Calculated properties

## InTiF5 in Imm2, No. 44
SevenNet-0 (machine-learned potential) results
remark: without LO-TO splitting
ω_max(Γ): 505 cm^-1

## ScAgCuCd in F-43m
HSE06 hybrid DFT results
single-crystal elastic constant C44: 55.78 GPa
ν_VRH: 0.339

## ordered Mg0.75Zn0.25O in Cmmm, No. 65
evGW@r²SCAN results
calculated minimum vertical band gap: 7.051 eV

## ordered K1.5Rb0.5PdH2 in Amm2, No. 38
HSE06 hybrid DFT results
remark: doubtful: it includes the strain energy of another functional's geometry
formation energy referenced to the I4/mmm phases of Rb2PdH2 and K2PdH2: 3.705 meV per atom

## InIBr2 in Cm, No. 8
MACE-MPA-0+D3(BJ) (machine-learned potential) results
VRH shear modulus G: 5.83 GPa
Young's modulus (Voigt–Reuss–Hill average): 14.67 GPa
max. Γ phonon freq. (computed cell): 184.6 cm^-1
ν_VRH: 0.258

## α-Bi2SeO5 in Aem2, +4.5% biaxial strain in the (001) plane
r²SCAN+D3(BJ) results
volume: 17 Å³/atom
observed: unstrained Bi2SeO5 (Aem2): volume = 15.91 Å³/atom (293 K, diffraction)

## KSnSb in R3m, No. 160
HSE06 hybrid DFT results
calculated E_gap: 0.8 eV
observed: KSnSb (P63mc): band gap = 0.54 eV (powder, diffuse reflectance)

## BaTaO3 in Pm-3m, No. 221
SCAN results
volume: 14 Å³/atom

## Sc2O3 in Immm, No. 71
HSE06 hybrid DFT results
ΔHf: -3.7 eV atom⁻¹
observed: Sc2O3 (Ia-3): formation enthalpy = -1870 kJ/mol

## TaPd5 in Cmmm, No. 65
WC results
electronic density of states near the Fermi level (within about 0.2 eV): 0.510 states/eV per atom

## BaCaPdCd in R3m, No. 160
HSE06 hybrid DFT results
ΔHf: -0.4 eV atom⁻¹

## CsLuS2 in P63/mmc, No. 194
HSE06 hybrid DFT results
calculated minimum vertical band gap: 3.872 eV

## ScY2N3 in Immm, No. 71
r²SCANh results
calculated minimum vertical band gap: 1.470 eV

## ordered In0.25Ga0.75P0.25Sb0.75 in Pmm2, No. 25
r2SCAN meta-GGA results
volume: 28 Å³/atom

## In2Ga2Sb3As in P3m1, -1.5% biaxial strain in the (0001) plane
r2SCAN meta-GGA results
frequency of the lowest Γ-point optical mode (negative values denote imaginary frequencies): 31.29 cm^-1

## ordered Cd0.25Hg0.25Zn0.5Se in R3m, No. 160
DFT (PBEsol) results
remark: without LO-TO splitting
ω_max(Γ): 222 cm^-1